Calculated properties

We ran r2SCAN+rVV10 shifted to the HSE06 gap on In4Ba5Te4S7 (Imm2) and found that its refractive index along the a axis at 589 nm is 2.80, its real part of the refractive index for E ∥ b at 589 nm is 2.63 and its n (E ∥ c, λ = 589 nm) is 2.61.
When ScAg2SrF8 (P-1) is calculated with r2SCAN shifted to the HSE06 gap, the index of refraction at 589 nm for light polarized 3° from the c-axis is 1.01, the 589 nm refractive index along an indicatrix axis inclined at 6° to a is 1.57 and the index of refraction at 589 nm for light polarized almost perpendicular to the ac-plane is 1.71.
We ran r2SCAN shifted to the HSE06 gap + spin-orbit coupling on Cs2PbN2O6Cl2 (I4_1/amd) and found that its n⊥c (λ = 589 nm) is 1.89 and its n (E ∥ c, λ = 589 nm) is 1.82.
We ran r2SCAN shifted to the HSE06 gap on Ac3PmRb4O8 (R-3m) and found that its n⊥c (λ = 589 nm) is 1.91 and its n (E ∥ c, λ = 589 nm) is 1.83.
We ran r2SCAN+rVV10 shifted to the HSE06 gap on MoOF4 (P2_1/c) and found that its real part of the refractive index for E ∥ b at 589 nm is 1.73, its 589 nm refractive index along an indicatrix axis inclined at 5° to a is 1.74 and its refractive index n for 589 nm light polarised almost normal to the a–b plane is 1.79.
We ran r2SCAN+rVV10 shifted to the HSE06 gap on Hg2PCl2 (C2/m) and found that its n(589 nm) nearly ⊥ bc is 2.54, its real part of the refractive index for E ∥ b at 589 nm is 2.64 and its index of refraction at 589 nm for light polarized 9° from the c-axis is 2.67.
When C8H15FN6O4S (P-1) is calculated with r2SCAN+rVV10 shifted to the HSE06 gap, the 589 nm refractive index along an indicatrix axis inclined at 42° to b is 1.48, the index of refraction at 589 nm for light polarized 33° from the c-axis is 1.75 and the 589 nm refractive index along an indicatrix axis inclined at 34° to a is 1.85.
When CsAlSe2O8 (C2/m) is calculated with r2SCAN shifted to the HSE06 gap, the real part of the refractive index for E ∥ b at 589 nm is 1.65, the 589 nm refractive index along an indicatrix axis inclined at 6° to a is 1.65 and the refractive index n for 589 nm light polarised almost normal to the a–b plane is 1.68.
We ran r2SCAN shifted to the HSE06 gap on LiTlN2O6 (C2/c) and found that its index of refraction at 589 nm for light polarized 25° from the c-axis is 1.61, its real part of the refractive index for E ∥ b at 589 nm is 1.91 and its 589 nm refractive index along an indicatrix axis inclined at 43° to a is 1.93.
We ran r2SCAN+rVV10 shifted to the HSE06 gap on C16H17NO2 (P-1) and found that its 589 nm refractive index along an indicatrix axis inclined at 31° to a is 1.56, its 589 nm refractive index along an indicatrix axis inclined at 42° to b is 1.93 and its index of refraction at 589 nm for light polarized 33° from the c-axis is 2.01.
We ran r2SCAN shifted to the HSE06 gap on GeO2 (Cc) and found that its index of refraction at 589 nm for light polarized 35° from the c-axis is 1.59, its real part of the refractive index for E ∥ b at 589 nm is 1.60 and its 589 nm refractive index along an indicatrix axis inclined at 36° to a is 1.62. Experiment gives GeO2 (P3221) a refractive index of 1.695 (single crystal, at 589 nm, in the basal plane, polarizing microscope).
We ran r2SCAN shifted to the HSE06 gap + spin-orbit coupling on GaInZnTe4 (I-4) and found that its n⊥c (λ = 589 nm) is 3.63 and its n (E ∥ c, λ = 589 nm) is 3.50.
When russellite WBi2O6 is calculated with r2SCAN shifted to the HSE06 gap, the refractive index along the a axis at 589 nm is 2.43, the real part of the refractive index for E ∥ b at 589 nm is 2.45 and the n (E ∥ c, λ = 589 nm) is 2.39.
When PbMo2O11Se2 (P-1) is calculated with r2SCAN+rVV10 shifted to the HSE06 gap, the refractive index at 589 nm normal to the bc plane is 2.09, the index of refraction at 589 nm for light polarized 19° from the c-axis is 2.30 and the 589 nm refractive index along an indicatrix axis inclined at 12° to b is 2.32.
When HgAgLiBr4 (Imma) is calculated with r2SCAN+rVV10 shifted to the HSE06 gap, the refractive index along the a axis at 589 nm is 2.27, the real part of the refractive index for E ∥ b at 589 nm is 2.38 and the n (E ∥ c, λ = 589 nm) is 2.34.
When CrAg3O4Cl (P4/nmm) is calculated with r2SCAN shifted to the HSE06 gap, the n⊥c (λ = 589 nm) is 2.59 and the n (E ∥ c, λ = 589 nm) is 2.54.